SrLaPt4 (C2/m) by HISS → atomic volume 23 Å³/atom
Ra2LaMoO6 (Fm-3m) by r²SCAN → atomic volume 16 Å³/atom
triclinic ZnHgSn<sub>2</sub>P<sub>3</sub>Sb (P1, triclinic) by LDA → atomic volume 25 Å³/atom
trigonal Ac<sub>2</sub>O<sub>3</sub> (P-3m1, trigonal), at p = 4 GPa by HSE06 → atomic volume 18 Å³/atom [lab value: Ac2O3 (P-3m1) at ambient pressure: volume 18.16 Å³/atom (diffraction)]